DFT results

When FeC2N2S2 (space group C2/m) is calculated with rev-vdW-DF2, the length of lattice vector a is 10.48 Å, the length of lattice vector b is 3.616 Å, the length of lattice vector c is 6.068 Å, the theoretical density is 2.533 g cm⁻³, the nearest-neighbor distance averaged over all atoms is 1.424 Å and the ∠(a, c) of the conventional cell is 101.3 °. In the lab, FeC2N2S2 (C2/m) shows a = 10.63, b = 3.742, c = 6.168 Å (10 K, neutron powder diffraction, on the paper's own axes).